Task: estimate the DFT (LDA) result for cubic zinc-blende GaN with 8.33% of the cations substituted by Sr and 8.33% by Ti (zero pressure, one Ga₄₀Sr₄Ti₄N₄₈ SQS) (remark: not checked against measurements).
Answer: lattice constant a 4.542 Å

Q: What does DFT (LDA) give for a rutile cell of 8 TiO₂ formula units with 2 Ti replaced with Al and 2 Li inserted interstitially (lowest-energy arrangement identified, zero stress, space group C2, ideal rutile cell setting with a ≤ b) (remark: not checked against measurements)?
A: The lattice constant a is 4.543 Å, the lattice constant b is 4.680 Å, the lattice constant c is 2.867 Å, the volume per formula unit is 30.48 Å³ and the largest deviation of a cell angle from 90° is 0.3 degrees.

Task: estimate the DFT-PBEsol result for sphalerite-type Ga₀.₇₅Sc₀.₂₅N with Gd occupying 2.08% of the cation sublattice (zero pressure, one Ga₃₅Sc₁₂GdN₄₈ SQS) (remark: not checked against measurements).
Answer: lattice constant a 4.602 Å

Task: estimate the DFT-PBEsol result for a rutile cell of 8 TiO₂ formula units with 2 Ti replaced with Al and 1 O atom removed (min-energy config. found, (110) film, 50% of full strain to RuO₂ lattice, SG Cm, ideal rutile axes, a ≤ b) (remark: not checked against measurements).
Answer: lattice constant a 4.509 Å, lattice constant b 4.509 Å, lattice constant c 3.021 Å, volume per formula unit 30.70 Å³ and largest deviation of a cell angle from 90° 1.9 degrees

Q: What does DFT-r2SCAN give for B1-phase ZnO with Ca occupying 8.33% of cation sites (zero pressure, one Zn₄₄Ca₄O₄₈ SQS) (remark: not checked against measurements)?
A: The lattice constant a is 4.312 Å.

Q: What does r²SCAN+rVV10 give for Pca2₁ HfO₂ with La on 6.25% and Ta on 6.25% of the cation sites ((001) film, biaxial strain ε = +2%, one quasi-random cation arrangement in a Hf₂₈La₂Ta₂O₆₄ cell) (remark: not checked against measurements)?
A: The lattice constant a is 5.360 Å, the lattice constant b is 5.159 Å and the lattice constant c is 5.022 Å.

Experimentally, Mo2GaC (P63/mmc) has a = 3.01, c = 13.18 Å (MAX phase).
Task: estimate the DFT-r2SCAN result for Mo₂GaC MAX phase.
Answer: lattice constant a 3.059 Å and lattice constant c 13.071 Å

Q: What does r²SCAN+rVV10 give for sphalerite-type Ga₀.₇₅Sc₀.₂₅N with B occupying 2.08% of the cation sublattice (zero pressure, one Ga₃₅Sc₁₂BN₄₈ SQS) (remark: not checked against measurements)?
A: The lattice constant a is 4.564 Å.

Task: estimate the RPBE result for V3PN [Cmcm].
Answer: lattice constant a 3.1264 Å, lattice constant b 9.8152 Å and lattice constant c 7.4055 Å

Task: estimate the r²SCAN+rVV10 result for sphalerite-type Ga₀.₇₅Sc₀.₂₅N with Y occupying 4.17% of the cation sublattice (zero pressure, one Ga₃₄Sc₁₂Y₂N₄₈ SQS) (remark: not checked against measurements).
Answer: lattice constant a 4.615 Å

Task: estimate the r²SCAN+rVV10 result for cubic zinc-blende GaN with 12.5% of the cations substituted by Mg and 12.5% by Si (zero pressure, one Ga₃₆Mg₆Si₆N₄₈ SQS) (remark: not checked against measurements).
Answer: lattice constant a 4.468 Å

Q: What does DFT-PBEsol give for perovskite SrTiO3 with 4 Ca for Sr in 8 formula units (one quasi-random cell, (001) film clamped to the lattice of SrVO3, space group Pm, pseudocubic axes a ≤ b) (remark: not checked against measurements; for one orientation of the dopants)?
A: The lattice constant a is 3.811 Å, the lattice constant b is 3.811 Å, the lattice constant c is 3.908 Å and the volume per formula unit is 56.74 Å³.

Q: What does DFT-PBEsol give for wurtzite AlN with La on 33.3% of the cation sites ((0001) film at +1% biaxial strain, one quasi-random Al32La16N48 cell) (remark: not checked against measurements)?
A: The lattice constant a is 3.410 Å and the lattice constant c is 5.340 Å.

Experimentally, VNi2 (Immm) has a = 2.559, b = 3.549, c = 7.641 Å (diffraction, on the paper's own axes).
Task: estimate the DFT-r2SCAN result for MoPt2-type VNi₂.
Answer: lattice constant a 2.502 Å, lattice constant b 3.5327 Å and lattice constant c 7.534 Å

Task: estimate the r²SCAN+rVV10 result for wurtzite-type GaN with scandium substituted on 58.3% of the cation sites (zero pressure, one Sc₂₈Ga₂₀N₄₈ SQS).
Answer: lattice constant a 3.463 Å and lattice constant c 4.884 Å

Task: estimate the r²SCAN+rVV10 result for wurtzite AlN with 4.17% Zn and 4.17% Ti on the cation sublattice (zero pressure, one Al₄₄Zn₂Ti₂N₄₈ SQS) (remark: not checked against measurements).
Answer: lattice constant a 3.119 Å and lattice constant c 4.985 Å

Task: estimate the r²SCAN+rVV10 result for Ga/F co-doped BaTiO₃ perovskite (1 Ga replacing Ti and 1 F replacing O per 8 f.u.) (most favorable arrangement found, cell and ions relaxed, space group Cm (No. 8), referred to pseudo-cubic axes a ≤ b ≤ c) (remark: not checked against measurements).
Answer: lattice constant a 3.968 Å, lattice constant b 3.968 Å, lattice constant c 4.075 Å, volume per formula unit 64.16 Å³, mean bond angle at the anions that join octahedra 174.0 degrees and largest deviation of a cell angle from 90° 0.1 degrees

Q: What does r²SCAN+rVV10 give for wurtzite AlN with 12.5% Zn and 12.5% Zr on the cation sublattice (zero pressure, one Al₃₆Zn₆Zr₆N₄₈ SQS) (remark: not checked against measurements)?
A: The lattice constant a is 3.198 Å and the lattice constant c is 5.020 Å.

Q: What does DFT (LDA) give for ZrO₂ in the polar orthorhombic Pca2_1 structure with Al replacing 6.25% and Gd replacing 6.25% of the cations, charge-balanced by vacancies on 3.12% of the O sites (zero pressure, one Zr₂₈Al₂Gd₂O₆₂ SQS) (remark: not checked against measurements; a more distorted form of the stress-free polar phase is lower)?
A: The lattice constant a is 5.219 Å, the lattice constant b is 5.031 Å and the lattice constant c is 5.042 Å.

Q: What does DFT-r2SCAN give for LaIr2B2C [I4/mmm]?
A: The lattice constant a is 3.876 Å and the lattice constant c is 10.483 Å.

Q: What does r²SCAN+rVV10 give for wurtzite Al0.75Sc0.25N with As on 2.08% of the anion sites (stress-free, one quasi-random Al36Sc12N47As cell) (remark: not checked against measurements)?
A: The lattice constant a is 3.241 Å and the lattice constant c is 5.009 Å.

Task: estimate the DFT-HSE06 result for wurtzite AlN with Mg on 8.33% of the cation sites and Ti on 8.33% of the cation sites (stress-free, one quasi-random Al40Mg4Ti4N48 cell) (remark: not checked against measurements).
Answer: lattice constant a 3.148 Å and lattice constant c 4.975 Å

Q: What does r²SCAN+rVV10 give for perovskite CaTiO3 with 1 Ge for Ti in 8 formula units (stress-free, space group P-1, pseudocubic axes a ≤ b ≤ c) (remark: not checked against measurements)?
A: The lattice constant a is 3.792 Å, the lattice constant b is 3.801 Å, the lattice constant c is 3.802 Å, the volume per formula unit is 54.79 Å³, the mean bond angle at the anions that join octahedra is 154.9 degrees and the largest deviation of a cell angle from 90° is 0.8 degrees.

Task: estimate the r²SCAN+rVV10 result for wurtzite Al0.75Sc0.25N with compensating vacancies on 2.08% of the cation sites and compensating vacancies on 2.08% of the N sites (stress-free, one quasi-random Al35Sc12N47 cell).
Answer: lattice constant a 3.233 Å and lattice constant c 4.964 Å